Computed values

Compound; Space group; Functional; Cell volume per atom [Å³ per atom]; lab value
AmOI; P4/nmm; r2SCAN+rVV10; 24.7; volume = 24.68 Å³/atom (diffraction)
Ga-1212 Sr2EuCu2GaO7; -; r2SCAN+U; 13.1; -
La2RhAu3Al4; P-4m2; DFT (r2SCAN); 20.3; -
C13H17BO3; P-1; r2SCAN+rVV10; 9.0; -
C6H6BrN5; P2_1; r2SCAN+rVV10; 11.1; volume = 11.60 Å³/atom (298 K, diffraction)
Ca5P9 (calcium phosphide); Fdd2; DFT (r2SCAN); 21.8; -
Rh2FeIn intermetallic; Fm-3m; DFT (r2SCAN); 14.9; -
Cs2MgSnBr6 (cesium magnesium tin bromide); Fm-3m; r2SCAN+rVV10; 34.5; -
Sr3Pt3Zn2 intermetallic; Cmcm; DFT (r2SCAN); 23.1; -
Ba3Ca2Mg7 intermetallic; R-3m; DFT (r2SCAN); 35.3; -
Ca3LaRh8 intermetallic; R3m; DFT (r2SCAN); 17.9; -
CsCoScCl6 (cesium cobalt scandium chloride); C2; r2SCAN+U+rVV10; 30.6; -